DFT results

We ran MACE-MPA-0 (machine-learned potential) on AlPd2 [P63/mmc] and found that its average volume per atom is 15 A^3/atom.

When In6AlAs2Bi5 [Cm] is calculated with DFT-PBEsol, the average volume per atom is 34 A^3/atom.

When TaZrBa2O6 [Fm-3m] is calculated with SevenNet-l3i5 (machine-learned potential), the bulk elastic modulus is 156 GPa.

When V5Pd [P4/mmm] is calculated with DFT-PBEsol, the heat of formation is -0.1 eV per atom.

When AlGaTl3Sb5 [Imm2] (-1.6% equibiaxial strain in (010)) is calculated with PET-OMat-S (machine-learned potential), the average volume per atom is 35 A^3/atom.

When Zn2MgO3 [I-4m2] (+2% equibiaxial strain in (110)) is calculated with DFT-r2SCAN, the total energy per atom referenced to zero strain is 2.850 meV/atom and the mean biaxial stress (tension positive) is 2.252 GPa.

We ran CHGNet 0.3.0+D3(BJ) (machine-learned potential) on C6H16ClN [P31c] (under 0.5 GPa pressure) (remark: without LO-TO splitting) and found that its highest-frequency Γ mode without LO–TO splitting is 3010 cm-1.

We ran LAK on CdAlNO [Pmc21] (on the lattice of ZnAlNO) and found that its calculated Eg is 2.0 eV.

We ran DFT-r2SCAN on Y2Mo2O7 [Fd-3m] and found that its average volume per atom is 12 A^3/atom. Experimentally, it has a volume of 12.17 Å³/atom (diffraction).

When RuLaGe [P4/nmm] is calculated with MS0, the density of states N(E) averaged over approximately EF ± 0.2 eV is 0.789 states/eV per atom.

We ran MACE-MPA-0 (machine-learned potential) on zinc hydride [P42/mnm] and found that its average volume per atom is 9 A^3/atom.

We ran DFT (LDA) on Mo3Mg [Pm-3n] and found that its density of states N(E) averaged over approximately EF ± 0.2 eV is 0.807 states/eV per atom.

We ran DFT-PBEsol on FeScO3 [R-3c] and found that its magnetic moment per atom is 0.2 μB/atom.

We ran DFT-PBEsol on MgNiAs [F-43m] and found that its heat of formation is -0.4 eV per atom.

When InMo2C [P63/mmc] is calculated with AM05, the density of states N(E) averaged over approximately EF ± 0.2 eV is 0.629 states/eV per atom.

We ran DFT-r2SCAN on TaCs2Cl6 [P-3m1] and found that its heat of formation is -1.9 eV per atom. Measurements on TaCs2Cl6 (Fm-3m) find a formation enthalpy of -1711 kJ/mol (single crystal, 298 K).

We ran DFT-PBEsol on PbCs2Cl2At2 [I4/mmm] and found that its hole effective mass (harmonic mean over directions) is 0.589 m_e, its Voigt–Reuss–Hill shear modulus is 4.87 GPa, its Young's modulus E in the Hill approximation is 13.16 GPa, its C11 is 38.39 GPa and its C12 is 8.52 GPa.

We ran rSCAN on Sr2Cs4Cl4IBr3 [Amm2] and found that its median optical transition energy E_med is 9.548 eV.

We ran DFT-r2SCAN on PtVTi2N [P4/mmm] (-0.5% equibiaxial strain in (110)) and found that its lattice parameter a is 4.124 Å, its unit cell dimension c is 3.824 Å, its mass density is 9.084 g/cm3, its mean distance to the closest neighbouring atom is 2.152 Å, its smallest first-neighbour distance of nitrogen is 1.912 Å and its longest N bond length in the first coordination shell is 2.062 Å.

We ran DFT (LDA) on Tl2GeClBr3 [Immm] and found that its median optical transition energy E_med is 4.365 eV.

We ran DD-r2SCANH on ZrCaSO6 [P312] and found that its calculated Eg is 5.2 eV.

When PtCoBa2N [P4/mmm] (under 2 GPa pressure) is calculated with HISS, the density of states N(E) averaged over approximately EF ± 0.4 eV is 0.056 states/eV per atom and the highest spin moment of any atom is 1.754 μ_B.

We ran MACE-MPA-0 (machine-learned potential) on ZnCuPdSr [R3m] and found that its average volume per atom is 22 A^3/atom.

We ran revTPSS on Al3InAs3P [Amm2] and found that its E_onset (α = 10 μm⁻¹) is 2.555 eV, its R(589 nm) is 33.11 %, its n(589 nm) is 3.700, its extinction coefficient k at 589 nm is 0.186, its n(193 nm) is 1.249 and its extinction coefficient k at 193 nm is 2.608.